DFT results

NbW [Cmmm], (101) surface by r²SCAN+rVV10 -> surface energy 3.53 J/m²
CoIr3 [Pm-3m] by r²SCAN -> formation energy 0.04 eV per atom
LuNi [Pnma] by r²SCAN+rVV10 -> formation energy -0.45 eV per atom [experiment: formation enthalpy -94.59 kJ/mol (powder, high-temperature direct synthesis calorimetry)]
Ag2HgGeSe3S [Pmn21] by r²SCAN+rVV10 -> volume 25.2 Å³ per atom
Sc5Bi4Se [I4/m] by r²SCAN+rVV10 -> formation energy -1.03 eV per atom
Ba2Pd8As [Amm2] by r²SCAN -> net magnetic moment 0.00 μB per atom
BaAl3Si [I4mm] by r²SCAN -> volume 22.5 Å³ per atom
Ti3ON [Imm2] by r²SCAN -> bulk modulus 205 GPa
Li3GaF6 [R3] by r²SCAN -> bulk modulus 67 GPa
CdAlAsSe [Pca21], anion: Se by HSE06+D3 -> energy of hydrolysis to H2Se -0.52 eV per H₂O
Mg6SeS5 [C2/m], neutral V_Mg by r²SCAN -> change of the net moment by a vacancy 0.00 μB
Sr24V15O60(PO4) [R3m] by HSE -> theoretical band gap with spin-orbit coupling 5.28 eV